## Ta₆GeSi (space group Pm-3), +0.5% biaxial strain in the (110) plane
PBEsol results
cell volume per atom: 16.6 Å^3/atom

## CdZn2S3 (space group I-4m2)
PBE0@PBE results
theoretical band gap: 3.28 eV

## delafossite ScCuO₂ (space group R-3m), at 3 GPa
PBEsol results
cell volume per atom: 12.4 Å^3/atom
experiment: ScCuO2 (R-3m) at ambient pressure: volume 12.75 Å³/atom (diffraction)

## RhCu (space group P-6m2)
r2SCAN+rVV10 results
density of states at the Fermi energy: 0.970 states/eV per atom
average vF: 3.786 10⁵ m/s
maximum spin magnetic moment on a single atom: 0.527 Bohr magnetons